Cs₂ZrF₆ [P-3m1] | HSE06 hybrid DFT | theoretical band-gap energy: 9.18 eV
brannerite-type MgV₂O₆ | HSE06 hybrid DFT | theoretical minimum direct band gap: 4.07 eV
Be₅(SO₄)₃Cl₄ [P-4] | HSE06 hybrid DFT | V/N: 13.9 Å^3/atom
ordered CsSn₀.₅Ge₀.₅Br₃ [Fm-3m] | r2SCAN+rVV10 | net magnetic moment μ: 0.00 μB per atom
KAgSe [P4/nmm] | rev-vdW-DF2 | V/N: 25.7 Å^3/atom [lab value: volume = 25.84 Å³/atom (diffraction)]
Tl₃Ag₅Se₄ [Pm], without spin polarization | GGA-PBE | theoretical minimum direct band gap: 0.51 eV
CsRbCN2 [P-3m1] | HSE06 hybrid DFT | theoretical band-gap energy: 3.19 eV
CaTi₂O₅ [Pmmn] | r2SCAN meta-GGA | formation energy from the elements: -3.38 eV/atom
Ta₆Ni₅B₄ [Imm2] | GGA-PBE | net magnetic moment μ: 0.00 μB per atom
ZrTa₃O₆ [R-3] | r2SCAN meta-GGA | mass per unit volume: 8.67 g/cm3 | E_hull (compound itself excluded from the hull): 3 meV per atom | cohesive energy: 7.53 eV/atom
Cs₂Ac₃SbPo₄ [R-3m] | r2SCAN+rVV10 | V/N: 46.0 Å^3/atom
Ba₄MnO₅ [Cmc2₁] | r2SCAN+U | formation energy from the elements: -2.64 eV/atom
KAgC2 [P4/mmm] | HSE06 hybrid DFT | theoretical band-gap energy: 3.32 eV
KI₃ [I-4m2] | GGA-PBE | V/N: 57.1 Å^3/atom
Sr₂MnGaO₅ [P4/mmm] | r2SCAN+U | mass per unit volume: 5.51 g/cm3 | E_hull (compound itself excluded from the hull): 95 meV per atom
KAuF₆ [R-3] | r2SCAN meta-GGA | net magnetic moment μ: 0.00 μB per atom